Computed values

| compound | space group | system | functional | remark | result | lab value |
|---|---|---|---|---|---|---|
| lanthanum tantalate (LaTaO4) | Cmc2_1 | under biaxial strain of +3.6% in the (001) plane | PBEsol | - | calculated VBM–CBM gap 3.02 eV | - |
| CsHgMoS4 | F-43m | - | SCAN | doubtful: it includes the strain energy of another functional's geometry | ΔHf -0.41 eV/atom | - |
| Sr2Cu3O4Br2 | I4/mmm | -1% strain applied along the [001] axis | PBEsol | - | cell volume per atom 17.9 Å³/atom | unstrained Sr2Cu3O4Br2 (I4/mmm): volume 18.22 Å³/atom (diffraction) |
| SiGe | R-3m | on the lattice of SiSn | r2SCAN | - | elastic modulus C33 68.57 GPa; elastic modulus C44 39.22 GPa; Poisson's ratio (Hill) -0.100; aggregate compressional wave velocity VP 4.957 km/s; polycrystalline transverse sound velocity 3.660 km/s; Debye temperature (elastic) 390.7 K | - |